PBE+D3(BJ) predicts that a sheet of PtHfS4 in C2/m (1 layer) has an electron affinity of 5.18 eV.
PBE+D3(BJ) predicts that a neutral vacant S site (VS) (site 1 of 3) in SnHf2S6 in P-3m1 (36-atom cell) (remark: doubtful: the moment doesn't fit the electron count, so bands are partly filled on this k-mesh) has a net μ_spin per cell of 1.203 μB and a maximum spin magnetic moment on a single atom of 0.127 μB.
LDA predicts that zincblende GaSb(110) in F-43m (8.6 Å film) has an average nearest-neighbour interatomic distance of 2.614 angstrom, a z_max − z_min of the slab's atomic positions of 7.011 angstrom and a minimum distance between any two atoms of 2.602 angstrom.
PBE gives a neutral Ga self-interstitial (Ga_i) in CuPt-ordered GaP0.5As0.5 in R3m (28-atom cell) a theoretical maximum gap around the Fermi energy of 0.504 eV and a theoretical gap between the highest occupied and lowest unoccupied levels of 0.000 eV. Measurements on undoped GaP0.5As0.5 (alloy, F-43m) find a band gap of 2.0 eV (300 K).
PW91 gives ZnCuSe2 in R3m a density of electronic states g(E) within roughly 0.2 eV on either side of the Fermi level of 0.479 states/eV per atom and an avg. Fermi velocity v_F of 4.539 10⁵ m/s.
LDA gives a sheet of AlB3N4 (remark: doubtful: the cell and its end members may not have kept one structure) an alloy formation energy referenced to the corresponding BN and AlN sheets of 265.1 meV per atom.
optB86b-vdW+U predicts that Nb2VTaO10 in Pm has a conduction-band effective mass of 1.68 m_e.
PBEsol predicts that a (110) film of HfNiSi (about 10 Å thick (on the ordered crystal's own axes)) has an E_vac − E_F of 4.08 eV.
EAM (force field) predicts that NiPtCo in I4mm has a compression modulus of 193 GPa.
PBEsol predicts that the (100) surface of Au4NI in I-4m2 (14.4 Å film) has an E_vac − E_F of 4.38 eV.
PBE predicts that Au5AgIn2O4 in Pm has a theoretical band-gap energy of 0.00 eV.
PBE+D3(BJ) predicts that a substitutional Ge impurity at the Ga site (GeGa) (site 1 of 2) in epsilon-GaTe (1 in 16) has a lattice constant a of 4.092 angstrom, a cell parameter along the c axis of 16.49 angstrom, a mean distance between the dopant and its 4 nearest neighbours of 2.688 angstrom and a relative change in volume per atom of 0.317 %.
PBEsol gives In(001) in Im-3m (17.2 Å film) a density of electronic states g(E) within roughly 0.2 eV on either side of the Fermi level of 0.483 states/eV per atom.
SevenNet-0 (machine-learned potential) gives a neutral O vacancy (site 2 of 6) in HfZr3O8 in Pmm2 (24-atom cell, from the pure elements) an energy of formation of 6.05 eV.
PBE predicts that the (11-20) surface of MgS2 in R-3m (21.9 Å film) has an electron affinity of 4.18 eV.
PBE gives ordered SrHf0.5Ti0.5O3 in I4/m (remark: doubtful) a conduction-band effective mass of 0.77 m_e.